α-cristobalite SiO2(101) with 4.9 single Si-OH groups per nm², etch step (*O)3SiF + FNO(g) → (*O)2SiF2 + *ONO (FNO breaking the Si-O back bond), in-plane supercell area: 1.63 nm2 by rev-vdW-DF2//r²SCAN+rVV10 (remark: not checked against measurements) => E_ads before reaction (negative = bound) -0.45 eV, product energy with respect to the separated reactants 0.39 eV
a free-standing (010) film of 6 cation layers cut from monoclinic (P21/c) Hf0.5Zr0.5O2, Hf and Zr in alternate planes, with 1 × (3 O replaced by 2 N) on each face per 27 Å² cell by r²SCAN+rVV10 (remark: not checked against measurements) => vertical distance from cation layer 1 to cation layer 2, counted from the face where the vacuum level is higher 2.459 Å, vertical distance from cation layer 2 to cation layer 3, counted from the face where the vacuum level is higher 2.612 Å, vertical distance from cation layer 3 to cation layer 4, counted from the face where the vacuum level is higher 2.602 Å, vertical distance from cation layer 4 to cation layer 5, counted from the face where the vacuum level is higher 2.618 Å, vertical distance from cation layer 5 to cation layer 6, counted from the face where the vacuum level is higher 2.148 Å
otherwise H-terminated Si(001)-(2×1), reaction SiHCl3(g) → SiHCl2* + Cl* (dissociative adsorption) at the two atoms of one dimer (bare Si and bare Si), 2.36 nm² simulation cell by RPBE//r²SCAN+rVV10 (remark: r2SCAN+rVV10 missed its lab check on barriers) => energy barrier measured from the adsorbed state 0.27 eV, transition-state energy relative to the separated reactants 0.43 eV, reverse barrier 1.94 eV, overall reaction barrier, maximum energy rise from any state to a subsequent state 0.43 eV
*Al(C2H5)3Br → *Al(C2H5)3 + *Br on Al3Ta(110) (Al-terminated) by harmonic transition-state theory on r²SCAN+rVV10//rev-vdW-DF2 (remark: the same calculation in rev-vdW-DF2 missed its lab check on barriers; the barrier may be too low, as DFT didn't follow the whole path) => log10 kf(200 °C) in s⁻¹ 8.0, log10 kf(300 °C) in s⁻¹ 8.9, log10 kf(400 °C) in s⁻¹ 9.5, log10(k_rev/s⁻¹) at 300 °C, per site at unit coverages 5.3
gaseous TiF4(PH3) by PBE0-D3(BJ) => d_min(Ti-F), central atom to ligand 1.748 Å, maximum centre–ligand Ti–F bond distance 1.758 Å, interatomic distance between the central titanium atom and the phosphorus atom of the ligand 2.892 Å, IAO net atomic charge on the central titanium atom 1.72 e, net Bader charge on the Ti center 2.46 e
prereaction complex for the ligand exchange TiF4(g) + Al(C2H5)3(g) → Ti(C2H5)F3(g) + Al(C2H5)2F(g), 2S+1 = 1 by PW6B95-D3(BJ)//ωB97X-D3(BJ) (remark: not checked against measurements) => 298 K enthalpy referenced to the isolated reactants -28.4 kJ/mol
1T-HfS2 [P-3m1], interstitial F, with the pure elements as reservoirs by rev-vdW-DF2 with HSE06 band edges (remark: a lower state may be missing; not checked against measurements) => midgap formation energy -2.14 eV, most stable charge state with the Fermi level at midgap -1 e
gas-phase reaction Ru(cymene)(chd) → Ru(chd) + cymene, chd: 1,3-cyclohexadiene, cymene: p-cymene by a collision-limit estimate on ωB97M-V//PBE0-D3(BJ) with Lindemann falloff (remark: not checked against measurements; unsure, as CCSD(T) disagrees) => log10 of the upper-bound first-order rate constant (s⁻¹) at 300 °C under 100 Pa of N2 -7.8
TiN [Fm-3m], Ni on N's site by RPBE on r²SCAN geometries (remark: not checked against measurements) => Ni impurity formation energy, referenced to bulk Ni and N2 4.65 eV
gas-phase dissociative electron attachment e⁻ + SiMe(OEt)2 → SiMe(OEt)⁻ + OEt by r²SCAN-D4//ωB97X-D3(BJ) (remark: not checked against measurements; a structure keeps a stray imaginary mode) => reaction threshold energy from thermochemistry at 0 K 3.08 eV
reaction Mo(PhEt)2* + O* → Mo(cyclo[C(CHCH3)CHCHCHCHCH])(PhEt)* + OH* on Mo(110), PhEt: ethylbenzene by harmonic transition-state theory on RPBE//rev-vdW-DF2 => log10 of the forward rate constant in s⁻¹ at 200 °C, per site at unit coverages -0.9, log10 of the forward rate constant in s⁻¹ at 300 °C, per site at unit coverages 1.5, log10 of the forward rate constant in s⁻¹ at 400 °C, per site at unit coverages 3.2, log10(k_rev/s⁻¹) at 300 °C, per site at unit coverages -8.3
B4 ZnO, C_O center, charge -1, spin 1/2, about C1 symmetry, nucleus: O with 4 Zn at 1.95 to 2.03 Å, 3.24 Å from the atom with the most spin, mean of 2 alike by DD-PBE0 on HSE06 geometries => ¹⁷O Fermi contact term -12.0 MHz, b(¹⁷O) in A∥ = a + 2b -3.58 MHz, e²qQ/h for ¹⁷O 0.43 MHz, Voronoi spin population of the atom 0.020 electrons
Hf_Al in γ-TiAl(110) (Al termination, depth 5.5 Å), orientation given in four-atom-cell notation by RPBE on rescaled rev-vdW-DF2 geometries (remark: the same calculation in rev-vdW-DF2 missed its lab check on pure metals) => energy to replace one aluminum atom with hafnium using the elemental solids as reservoirs 1.38 eV
low-k organosilicate glass (SiCOH) with a 1:1 CH3:Si ratio (Si22C22O33H66 supercell), reaction Si-O + H2 → Si-H + H-O of one molecule with one Si-O bond, at one Si–O–Si linkage of 137°, 1.64 Å breaking bond selected for a low-energy saddle point, target Si bonded to 2 O and 2 C, leaving O to 2 Si by PBE0-D3(BJ) on r²SCAN+rVV10 geometries (remark: the glass is a bond-switching model) => calculated Γ-point band gap of the cell before the molecule is introduced 7.65 eV, calculated Γ-point band gap of the supercell in the pre-reaction complex 7.75 eV, calculated Γ-point band gap of the cell at the transition state 6.58 eV, calculated zone-centre energy gap of the cell at the product geometry 7.91 eV
reaction P2* → 2 P* on Si-terminated MnP-type RhSi(011) (axes b < a < c) by r²SCAN+rVV10//rev-vdW-DF2 (remark: the same calculation in rev-vdW-DF2 missed its lab check) => activation energy from the adsorbed reactant 0.40 eV
the gas-phase dissociative ionization e⁻ + PBr3 → PBr2⁺ + Br + 2 e⁻ by r²SCAN-D4//ωB97X-D3(BJ) (remark: not checked against measurements) => reaction threshold energy from thermochemistry at 0 K 11.04 eV
gas-phase dissociative electron attachment e⁻ + AsH(tBu) → AsH + tBu⁻ by ωB97M-V//ωB97X-D3(BJ) (remark: not checked against measurements) => reaction threshold energy from thermochemistry at 0 K 2.36 eV
amorphous oxide with a metal composition of In:Ga:Zn = 1:2:1, O atom (bonded to 1 In, 1 Ga and 1 Zn; 2.37 Å from the defect) at an O vacancy holding two H (charge 0; as two H on metals; the missing O was bonded to 3 In; nearest metals In at 2.1 Å, In at 2.1 Å, In at 2.1 Å, Ga at 3.2 Å and Zn at 3.7 Å) by DFT-r2SCAN (remark: such values missed their lab check; a learned potential made the glass) => ¹⁷O quadrupole coupling C_Q (eQV_zz/h) 5.44 MHz, EFG asymmetry parameter η 0.83
bare AlN(10-10), surface N atom (bonded to 3 Al, and to Hf of the adsorbate; 0.2 Å above the adsorbate-free surface's top heavy atom) beside the adsorbed product of the step Hf(NMe2)4 → Hf(NMe2)3* + NMe2*, coverage 1.08 per nm² by PBEsol ΔSCF on r²SCAN+rVV10 geometries (remark: its lab check passed, but had no case like this; the product may have lower forms) => nitrogen 1s ionisation energy referred to the adsorbate-free surface's vacuum level after calibration against a single measured line 401.53 eV, binding energy offset of the nitrogen 1s photoemission peak from the substrate's own peak 0.17 eV
undercoordinated Si atom with three Si neighbours near the interface of a HfO2/SiO2 stack on Si(001), 0.7 Å from the bottom SiO2/Si(001) interface (interface 4), on the Si side by HISS (remark: one site in one model; shallow levels aren't counted) => stable charge state q for EF = EV (Si) 1 e, stable charge state with the Fermi level at the conduction band minimum of Si -1 e
tetragonal SnP by DFT-r2SCAN => a 3.8349 Å, lattice parameter c 6.0861 Å [measured: a = 3.831, c = 5.963 Å]
amorphous Ta2O5 with 4.7 OH per nm², reaction [C4H12NSi]* + Ru(tmm)(CO)3 → [C4H12NSi]Ru(tmm)(CO)2* + CO (Ru(tmm)(CO)3 = tricarbonyl(trimethylenemethane)ruthenium) at a full inhibitor layer of bis(dimethylamino)dimethylsilane (bound by SiMe2(NMe2)2 + H* → SiC4H12N* + C2H7N; 3.1 per nm²), less one molecule per cell,, 1.27 nm² cell by rev-vdW-DF2//r²SCAN+rVV10 (remark: not checked against measurements; one patch of a glass that a learned potential made; the slab has a lower form) => reaction energy from the separated reactants to the adsorbed products 0.83 eV, overall energy change of reaction from isolated reactants to isolated products 0.84 eV
m-phase ZrO2 (P21/c) with a germanium content of 3.12% of all cations, unstressed, disorder represented by a single Zr31GeO64 quasirandom cell by r²SCAN+rVV10 (remark: not checked against measurements) => short lattice constant of the pseudocubic cell 5.126 Å, median of the three pseudocubic lattice parameters 5.199 Å, maximum pseudocubic lattice parameter 5.317 Å
amorphous indium gallium oxide with an atomic In:Ga ratio of 1:1, In atom (bonded to 5 O; to 6 O without the defect; 2.50 Å from the defect) at an O vacancy (charge 0; the missing O was bonded to 3 In and 1 Ga; nearest metals Ga at 1.8 Å, In at 1.8 Å, In at 2.2 Å, In at 2.5 Å and Ga at 3.3 Å) by DFT-r2SCAN (remark: not checked against measurements; a learned potential made the glass; with the core hole its sign may differ) => initial-state In 1s core-level binding energy shift relative to the In average in the defect-free film 0.37 eV, initial-state ΔBE(In 1s) vs. the same atom without the defect 0.18 eV
freestanding anatase (I41/amd) TiO2 (100) slab with 8 cation layers, 2×1 surface unit cell, area 72 Å², H2O adsorbed on both sides, 10 on each by one-shot HSE06 on r²SCAN+rVV10 orbitals and geometries (remark: not checked against measurements; some molecules are loosely bound and turn easily; sensitive to the arrangement of H; one-shot gaps come out too wide in this compound; the k-mesh can miss a band edge) => electron affinity averaged over both surfaces 2.83 eV, calculated energy gap (counting any surface states) 4.27 eV
gas-phase reaction Nb(N(CH3)2)5 → NbH(N(CH3)2)4 + CH3NCH2 by PBE0-D3(BJ) (remark: not checked against measurements) => molar reaction enthalpy at 298 K 158.4 kJ/mol, ΔS_rxn (298 K, 1 bar) 204 J/(mol K)
gas-phase dissociation (SiMe2O)3 → C6H17O3Si3 (SMILES [CH2][Si]1(C)O[Si](C)(C)O[Si](C)(C)O1) + H, parent molecule: hexamethylcyclotrisiloxane by PBE0-D3(BJ)//ωB97X-D3(BJ) (remark: not checked against measurements) => bond dissociation energy (BDE) at 0 K 4.21 eV
gas-phase EI fragmentation WSF2 + e⁻ → [WF2]⁺ + S + 2e⁻ by PBE0-D3(BJ)//ωB97X-D3(BJ) (remark: not checked against measurements) => reaction threshold energy from thermochemistry at 0 K 13.78 eV
gas-phase dissociative electron attachment e⁻ + Zn(CH2SiMe3)Cl → Zn(CH2SiMe3) + Cl⁻ by B2GP-PLYP-D3(BJ)//ωB97X-D3(BJ) (remark: not checked against measurements) => reaction threshold energy from thermochemistry at 0 K 1.10 eV
a-Si2N2O surface with 1.7 NH2 nm⁻², 3.4 OH nm⁻² and 3.4 NH nm⁻², reaction O-H* + HfCl4 → O-HfCl3* + HCl, 1.18 nm² surface unit cell, gas-phase pressure of 10 Pa by transition-state theory on rev-vdW-DF2//r²SCAN+rVV10 (remark: this method missed its lab check on sticking probabilities; its edge-sharing tetrahedra may be unusually reactive; one patch of a glass that a learned potential made; the saddle may be that of another motion; the slab has a lower form) => log10 of the probability of reaction per gas-surface collision at 250 °C -0.1
the aqueous conversion of [B(HO2)2(OH)2]⁻ (tetrahedral, singlet, ligand bound by 2 O, protonated at O ×2) to [B(HO2)(O2)(OH)]⁻ (tetrahedral, singlet, ligand bound by 3 O, protonated at O), balanced by liquid water; ligand, in any protonation state: peroxide by r²SCAN-D4/SMD//B3LYP-D4 with no outer waters (remark: not checked against measurements) => standard Gibbs free energy change at 25 °C 20.6 kJ/mol
F-covered bixbyite In2O3(111) with 3.4 F atoms per nm², reaction In(CH3)2* + F* + Al(CH3)3(g) → In(CH3)3* + AlF(CH3)2(g) at a top In atom (originally bonded to 3 O and 3 F), in-plane supercell area: 1.78 nm2 by RPBE//r²SCAN+rVV10 (remark: not checked against measurements; a state may be metastable) => reaction energy ΔE for taking up the ligand 0.08 eV